crystal, symmetry, system, lab value, method, remark, E_vac − EF [eV]
niccolite (nickel monoarsenide), -, "(11-20)-oriented surface, 3.6 Å thin film", -, PBE, -, 4.62
GeSi2C2Sn, I-4m2, "(100) surface, 5.2 Å film", -, WC, "doubtful: the cells may differ in a second way, such as a distortion that only some of them made, so their differences needn't come from the stated change", 5.00
rocksalt indium monophosphide, -, "(110)-oriented surface, 9.7 Å thin film", InP (F-43m): work function 4.65 eV ((110) face), rSCAN, -, 4.77
Ga3SbS4, No. 139, "(100)-oriented surface, 11.0 Å thin film", -, LDA, -, 4.47
hcp metallic silver, -, "(0001)-oriented surface, 11.8 Å thin film", "Ag (phase not stated): work function 4.26 eV (relatively uncertain, photoemission)", r2SCAN, -, 4.51
RuB2 (ruthenium diboride), No. 59, "(100)-oriented surface, 5.7 Å thin film", -, PW91, -, 5.11
Pb (elemental lead), -, "(0001) thin film, roughly 12 Å in thickness, outermost Pb sites occupied by Na", -, PBE, -, 3.12
tetragonal BaNi2As2, No. 139, "(100)-oriented surface, 6.2 Å thin film", -, PBE, -, 3.41
WSTe, R3m, "sheet, 3 layers", -, PBE+D3(BJ), doubtful, 5.72
FeB-type titanium monosilicide, No. 62, "(010)-oriented surface, 9.1 Å thin film", -, LDA, -, 4.16
Ta2NbN3, Amm2, "(010) surface, 5.9 Å film", -, PBE, -, 4.28
CoPtGeSi, No. 26, "(010)-oriented surface, 18.1 Å thin film", -, r2SCAN, -, 4.66
HfNiGe2, Pmn21, "(100) surface, 5.8 Å film", -, PBE, -, 4.30
CoAgSn2 intermetallic, No. 31, "(100)-oriented surface, 7.8 Å thin film", -, PBE, -, 4.01
beta-tin-type InSb, I-4m2, "(100) surface, 14.9 Å film", "InSb (zinc blende, F-43m): work function 4.77 eV", PBE, -, 4.32
MoAl12 intermetallic, No. 204, "(001)-oriented surface, 11.4 Å thin film", -, PBE, -, 4.05